Calculated properties

With PET-OMat-S (machine-learned potential), we obtain for Co3O4 [Fd-3m] (+2.4% (111) biaxial strain) a mean atomic volume of 9.9 Å³ per atom. In the lab, unstrained Co3O4 (Fd-3m) shows a volume of 9.43 Å³/atom (296 K, diffraction). Calculations on Cd5HgTe6 [P3m1] with DFT-PBEsol yield an arithmetic mean of the Voigt and Reuss shear moduli of 13.67 GPa, an E_VRH of 36.93 GPa, a c11 of 60.71 GPa, a c12 of 34.41 GPa and a c13 of 27.50 GPa. Calculations on Nb with CHGNet 0.3.0 (machine-learned potential) yield a mean atomic volume of 18.5 Å³ per atom. Experimentally, it has a volume of 17.98 Å³/atom (diffraction). With DFT-PBEsol, we obtain for BaPd2P2 [P4/mmm] a density of 6.867 g cm⁻³, a mean nearest-neighbour distance of 2.616 angstrom, a lattice parameter a of 4.223 angstrom, a c lattice constant of 5.588 angstrom and an average P-site bond length (6 nearest neighbors) of 2.553 angstrom. Experimentally, it has a = 4.256, c = 5.647 Å (CeMg2Si2 type, powder). Calculations on Sn5Ge7 [Cm] with DFT-PBE yield a calculated band gap Eg of 0.00 eV. Calculations on Au2InSb [P21/m] with DFT-PBE yield a mean atomic volume of 23.1 Å³ per atom. Calculations on HfZrTi4N6 [C2/m] with DFT-PBEsol yield a DOS near EF (about ±0.4 eV) of 0.367 states/eV per atom, an arithmetic mean of the Voigt and Reuss shear moduli of 182.0 GPa, an E_VRH of 449.8 GPa, a VRH Poisson's ratio of 0.236, a polycrystalline longitudinal sound velocity of 8.388 km/s and a vt (polycrystal) of 4.931 km/s. With SevenNet-0 (machine-learned potential), we obtain for NiCuAl [P3m1] a lowest zone-center optical phonon frequency (negative if imaginary) of 73.75 cm^-1. Calculations on trigonal Te [P3121] with DFT (LDA) yield a lowest zone-center optical phonon frequency (negative if imaginary) of 78.36 cm^-1. With revPBE, we obtain for AgCuCl2 [R3m] (at a pressure of 3 GPa) a calculated direct gap Eg,dir of 0.485 eV. Calculations on ordered NiGe0.25Si0.75 [P21/m] with DFT (LDA) (remark: doubtful: it includes the strain energy of another functional's geometry) yield a heat of formation of -0.54 eV/atom. Calculations on Ni3Al4 [C2/m] (+1% uniaxial strain along [010]) with DFT-PBEsol yield a DOS near EF (about ±0.2 eV) of 0.498 states/eV per atom. Calculations on TaSn3Se8 [P2/m] (+1% (010) biaxial strain) with PBE+D3(BJ) yield a DOS near EF (about ±0.4 eV) of 0.239 states/eV per atom, a strain-induced change in total energy of 1.245 meV/atom and an average in-plane stress (tensile positive) of 0.789 GPa. With rev-vdW-DF2, we obtain for ordered Hf0.5Zr0.5O2 [P-4m2] (at a pressure of 4 GPa) (remark: doubtful) a harmonic mean of the directional hole effective masses of 1.626 m_0. Calculations on geikielite (MgTiO3) (+2% (0001) biaxial strain) with DFT-PBE yield a strain-induced change in total energy of 9.599 meV/atom and an average in-plane stress (tensile positive) of 7.445 GPa. With PET-OMat-S (machine-learned potential), we obtain for HfNb3Mo2C3 [P3m1] (remark: without LO-TO splitting) a highest Γ-point phonon frequency of 629 cm^-1. Calculations on TiHf2C2N [I4mm] (-1.5% uniaxial strain parallel to [110]) with DFT-PBEsol yield a lattice parameter a of 3.145 angstrom, a c lattice constant of 13.52 angstrom, a density of 11.00 g cm⁻³, a mean nearest-neighbour distance of 2.205 angstrom, a smallest first-neighbour distance of nitrogen of 2.204 angstrom and a maximum first-shell N–neighbour separation r_max of 2.336 angstrom. With DFT-PBEsol, we obtain for Fe2Pt [R32] (remark: doubtful) a c lattice constant of 12.88 angstrom. With DFT-PBEsol, we obtain for PdNiAu2Sn4 [P-3m1] (+1.2% (0001) biaxial strain) an out-of-plane strain normal to (0001) of -1.158 %. Calculations on thiospinel MgCr2S4 (at a pressure of 5 GPa) with AM05 yield a net spin moment of 0.86 μB/atom. Calculations on ScIn2N3 [Cmc21] (-1% uniaxial strain parallel to [001]) with DFT-HSE06 (remark: doubtful: the step to a band edge, which was taken from another method's bands, may not hold here) yield a calculated band gap Eg of 2.60 eV. Calculations on AlGaAs2 [Cm] with DFT-PBEsol yield a mean atomic volume of 22.8 Å³ per atom. With DFT-r2SCAN, we obtain for ordered Si1.5Ge0.5Pb [F222] (lattice parameters set to Si3GeSn2 values) a mean nearest-neighbour distance of 2.630 angstrom and an average Pb-site bond length (6 nearest neighbors) of 2.889 angstrom. With DFT-PBEsol, we obtain for InGa2P2Sb [I-4m2] (on the lattice of InGa2As2Sb) a mean nearest-neighbour distance of 2.533 angstrom and an average P-site bond length (4 nearest neighbors) of 2.544 angstrom.